NiCu3Al4 (P4/mmm), +1.5% biaxial strain in the (110) plane, other dimensions held; vdW-DF-C09; DOS near E_F (about ±0.2 eV) 0.247 states/eV per atom
B2 RuZr; revPBE+SOC; DOS near E_F (about ±0.2 eV) 0.309 states/eV per atom; mean Fermi speed 6.973 10⁵ m/s
Ba2VNbO6 (No. 123); DFT-PBE; DOS near E_F (about ±0.2 eV) 0.287 states/eV per atom; DOS spin polarization near E_F 46.17 %
MoReS4 (P-6m2), at 2 GPa; DFT-PBEsol; DOS near E_F (about ±0.2 eV) 0.509 states/eV per atom
TaPbSe2 (No. 187), +6.75% shear strain between [0001] and [1-100]; DFT-PBE; DOS near E_F (about ±0.2 eV) 0.447 states/eV per atom; mean Fermi speed 4.851 10⁵ m/s; E(ε) − E(0) 2.460 meV/atom; shear stress 0.472 GPa
KFe2Se2 (No. 139), at 1.5 GPa; DFT-PBE (remark: doubtful); DOS near E_F (about ±0.2 eV) 0.507 states/eV per atom
Al2NP (No. 166); PBE+D3(BJ); DOS near E_F (about ±0.2 eV) 0.204 states/eV per atom; mean Fermi speed 8.297 10⁵ m/s
CrMoN2 (No. 164), +2% biaxial strain in the (0001) plane, other dimensions held; DFT-PBEsol; DOS near E_F (about ±0.2 eV) 0.693 states/eV per atom; mean Fermi speed 4.236 10⁵ m/s; E(ε) − E(0) 17.32 meV/atom; average in-plane stress (σ_xx + σ_yy)/2 (tensile > 0) 15.14 GPa
CoV2 (No. 225); DFT (r2SCAN); DOS near E_F (about ±0.2 eV) 1.523 states/eV per atom; mean Fermi speed 2.457 10⁵ m/s
orthorhombic PtSi (Pnma); TPSS; DOS near E_F (about ±0.2 eV) 0.243 states/eV per atom
Na6CS (No. 187); DFT-PBEsol; DOS near E_F (about ±0.2 eV) 0.228 states/eV per atom
TiNbN2 (No. 12), +1.5% uniaxial strain along [010], other dimensions held; rSCAN; DOS near E_F (about ±0.2 eV) 0.397 states/eV per atom; E(ε) − E(0) 3.239 meV/atom; uniaxial normal stress (compression negative) 7.350 GPa
NiAs-type molybdenum mononitride, +1% uniaxial strain along [0001]; WC; DOS near E_F (about ±0.2 eV) 0.816 states/eV per atom; mean Fermi speed 3.553 10⁵ m/s
TaSnS2Se2 (No. 156); optB88-vdW; DOS near E_F (about ±0.2 eV) 0.497 states/eV per atom
ordered Sn0.5Si2Ge1.5C (No. 8); MS2; DOS near E_F (about ±0.2 eV) 0.036 states/eV per atom
CaZrPd4Bi2 (No. 166), +1.5% biaxial strain in the (0001) plane; DFT-PBE; DOS near E_F (about ±0.2 eV) 0.271 states/eV per atom
HfTiMo2CN3 (P3m1); revTPSS; DOS near E_F (about ±0.2 eV) 0.666 states/eV per atom
NbMoTe4, two-dimensional crystal, +4% biaxial strain in its plane; DFT (LDA); DOS near E_F (about ±0.2 eV) 0.785 states/eV per atom
Hf3Se4Te2 (P-3m1); DFT-PBE; DOS near E_F (about ±0.2 eV) 0.167 states/eV per atom
CoPd (R-3m); LDA (VWN); DOS near E_F (about ±0.2 eV) 1.207 states/eV per atom; mean Fermi speed 3.303 10⁵ m/s; DOS spin polarization near E_F -75.48 %; largest single-site spin moment (m_max) 1.924 μ_B; vs experimental value: Co0.5Pd0.5 (alloy, Fm-3m): ordered moment 1.97 μB (for Co, magnetic diffuse neutron scattering)
A15 V3Pt (Pm-3n), +3% uniaxial strain along [001]; WC; DOS near E_F (about ±0.2 eV) 1.389 states/eV per atom
CdGa2SnO6 (P-6m2), on the lattice of CdIn2SnO6; DFT (LDA); DOS near E_F (about ±0.2 eV) 0.097 states/eV per atom
CaMoSe2Cl (No. 119), on the lattice of CaMoS2Cl; DFT (r2SCAN); DOS near E_F (about ±0.2 eV) 0.491 states/eV per atom
IrRhCo8 (No. 156), -0.75% biaxial strain in the (0001) plane; DFT-PBE; DOS near E_F (about ±0.2 eV) 1.062 states/eV per atom; DOS spin polarization near E_F -34.18 %; largest single-site spin moment (m_max) 1.781 μ_B; E(ε) − E(0) 2.232 meV/atom; average in-plane stress (σ_xx + σ_yy)/2 (tensile > 0) -3.834 GPa